## orthorhombic KIn2CrF6 (#58)
r2SCAN+U results
volume: 17.7 Å3/atom

## monoclinic Ni8RuRh2 (#12)
r²SCAN results
volume: 11.6 Å3/atom

## orthorhombic RuInSn2 (#63)
r²SCAN results
volume: 21.0 Å3/atom

## orthorhombic La2GdMg3Ir2Pd (#38)
r²SCAN results
volume: 22.2 Å3/atom

## orthorhombic BaAg10Zn2 (#69)
r²SCAN results
volume: 19.2 Å3/atom

## Sr6AlSb2 (P-62m)
r2SCAN+rVV10 results
volume: 37.4 Å3/atom

## cubic LaCuSn (#216)
r²SCAN results
volume: 25.4 Å3/atom

## monoclinic Zr2Pd4Au3 (#12)
r²SCAN results
volume: 16.8 Å3/atom

## tetragonal Sc4FeAl3 (#123)
r²SCAN results
volume: 18.6 Å3/atom

## Li2(N2H4)(BH4)2 (P212121)
r2SCAN+rVV10 results
volume: 7.9 Å3/atom
observed: volume = 8.78 Å³/atom (298 K, diffraction)

## trigonal TlZnScCl6 (#163)
r2SCAN+rVV10 results
volume: 27.5 Å3/atom

## tetragonal CsKPdH2 (#107)
r²SCAN results
volume: 24.6 Å3/atom

## orthorhombic FrNa5As2 (#71)
r2SCAN+rVV10 results
volume: 32.9 Å3/atom

## monoclinic AgCuSbTe3 (#11)
r2SCAN+rVV10 results
volume: 26.7 Å3/atom

## V6O5F19 (P1)
r2SCAN+U+rVV10 results
volume: 11.9 Å3/atom

## cubic ScHfW4 (#216)
r²SCAN results
volume: 18.2 Å3/atom

## Ba9In4H (I4/m)
r²SCAN results
volume: 42.1 Å3/atom

## tetragonal ordered Ba0.75Ca0.25F2 (#139)
r²SCAN results
volume: 18.1 Å3/atom

## tetragonal Ba2Cu2Cm2Ti2O11 (#123)
r2SCAN+U results
volume: 12.7 Å3/atom

## monoclinic gallium sesquiselenide (#14)
r2SCAN+rVV10 results
volume: 26.1 Å3/atom
observed: Ga2Se3 (Cc): volume = 24.56 Å³/atom (diffraction)

## orthorhombic ordered EuGe0.75Si0.25 (#25)
r²SCAN results
volume: 25.8 Å3/atom

## Zr3Co2In3 (P-62m)
r²SCAN results
volume: 19.1 Å3/atom

## hexagonal Zr4C3Sb (#194)
r²SCAN results
volume: 15.5 Å3/atom

## monoclinic ReP2O7 (#4)
r²SCAN results
volume: 13.3 Å3/atom